Calculated properties

## Au₃Pd intermetallic (Pmmn, orthorhombic)
PET-MAD-S 1.6 (machine-learned potential) results
volume: 17 Å³ per atom

## beta-magnesium chloride (P3̄m1, trigonal)
PBEsol+D3 results
volume: 22 Å³ per atom
measured: volume = 22.68 Å³/atom (diffraction)

## NbAs (niobium arsenide) (I4₁md, tetragonal)
r2SCAN meta-GGA results
volume: 18 Å³ per atom
measured: volume = 17.39 Å³/atom (diffraction)

## magnesium zinc oxide MgZn₅O₆ (P31m, trigonal), biaxially strained by +2% in the (101̄0) plane
DFT (PBEsol) results
volume: 12 Å³ per atom